First-principles data

orthorhombic intermetallic CaLaPt (#63) by DFT-PBEsol -> calculated Eg 0.0 eV
orthorhombic intermetallic Ni3Zn2Al (#65) by SOGGA -> calculated Eg 0.0 eV
rhombohedral CaPdBi2O6 (calcium palladium bismuth oxide) (#146) by DFT-HSE06 -> calculated Eg 2.3 eV
orthorhombic Y2ScInN4 (yttrium scandium indium nitride) (#65), +2.4% isotropic strain within the (001) plane by DFT-HSE06 -> calculated Eg 1.7 eV
tetragonal KBiHf2O6 (potassium bismuth hafnium oxide) (#99) by DFT-r2SCAN -> calculated Eg 3.6 eV
Ti4PdAg (Cmmm) by HISS+SOC -> calculated Eg 0.0 eV
tetragonal K3OCl (#127) by TASK -> calculated Eg 3.8 eV
tetragonal Ca2CuPtN (calcium copper platinum nitride) (#123) by DFT-PBEsol -> calculated Eg 0.0 eV
rhombohedral ZrO2 (zirconium oxide) (#166) by vdW-DF-cx -> calculated Eg 3.8 eV [experiment: ZrO2 (phase not stated): band gap 5.7 eV (approximate)]
monoclinic KCP (#9) by DFT (LDA) -> calculated Eg 2.5 eV
delafossite AlAgO2 (#166), -1% isotropic strain within the (0001) plane by DFT-r2SCAN -> calculated Eg 1.8 eV [experiment: unstrained AlAgO2 (3-layer polytype, R-3m): band gap 3.2 eV (powder, diffuse reflectance)]
KHCl2 (R-3m) by DD-r²SCANH+SOC -> calculated Eg 9.2 eV
hexagonal HfTa5N6 (hafnium tantalum nitride) (#187) by DFT-HSE06 -> calculated Eg 0.0 eV
In2GaAlAsP3 (Cm) by DFT-HSE06 -> calculated Eg 1.8 eV
orthorhombic intermetallic TaRuNiCu (#47), -2.4% isotropic strain within the (001) plane by DFT-HSE06 -> calculated Eg 0.0 eV
monoclinic HgZnCdSe3 (mercury zinc cadmium selenide) (#9), +1% uniaxial deformation along [010] by TPSSh -> calculated Eg 0.9 eV